HSE06+D3(BJ) predicts that Zn replacing Al (Zn_Al) in rhombohedral AlBNP (R3m) (1 in 13) (remark: doubtful: it includes the strain energy of another functional's geometry) has a substitution energy of 2.46 eV.

OFR2 predicts that hexagonal tantalum (P6₃/mmc) has a calculated VBM–CBM gap of 0.00 eV. As measured, Ta (Im-3m) has a band gap of 0 eV (a metal, no gap).

HISS predicts that the (010) surface of WMoGeSi3 (Cmcm) (7.9 Å film) has a WF of 4.66 eV.

HSE predicts that tetragonal Ga₂Zn₂Sc (100) (I4/mmm) (5.9 Å film) (remark: doubtful) has a near-Fermi-level density of states (DOS, window half-width ≈ 0.2 eV) of 0.622 states/eV per atom.

HSE predicts that orthorhombic NpSi (001) (Cmcm) (6.8 Å film) (remark: doubtful: it includes the strain energy of another functional's geometry) has a surface energy σ of 1.32 J m-2.

HSE predicts that tetragonal Ga₃NbTi₄ (100) (I4/mmm) (6.5 Å film) has a calculated VBM–CBM gap of 0.00 eV.

HSEsol gives Ag replacing Ru (Ag_Ru) (site 5 of 5) in trigonal CoRu₅ (P3̄m1) (10% Ag) a near-Fermi-level density of states (DOS, window half-width ≈ 0.4 eV) of 0.585 states/eV per atom and a largest single-site spin moment (m_max) of 2.212 μ_B.

GGA-PBEsol predicts that La replacing vanadium (La_V) in zircon scandium vanadate (12.5% La) (remark: doubtful: the cell isn't fully relaxed) has a calculated largest gap near EF of 2.537 eV and a calculated highest occupied to lowest unoccupied eigenvalue gap of 0.042 eV. Experimentally, undoped ScVO4 (I41/amd) has an optical gap of 3.49 eV (77 K, lowest band of the luminescence excitation spectrum).

r²SCAN predicts that H replacing O (H_O) in vanadium dioxide(R) (1 in 16) has a substitution energy of 3.22 eV.

HSE predicts that O replacing F (O_F) in cubic GaRbCs₂F₆ (Fm3̄m) (1 in 18) has a calculated largest gap near EF of 5.065 eV, a calculated highest occupied to lowest unoccupied eigenvalue gap of 0.000 eV, a M_tot per cell of 1 μ_B and a largest single-site spin moment (m_max) of 0.898 μ_B.

sX-LDA gives orthorhombic GaInPSb (100) (Pmm2) (18.9 Å film) a calculated minimum vertical band gap of 0.620 eV.

HSE predicts that orthorhombic HgCd₂Mg₂Te₅ (100) (Imm2) (4.6 Å film) has a calculated minimum vertical band gap of 2.887 eV.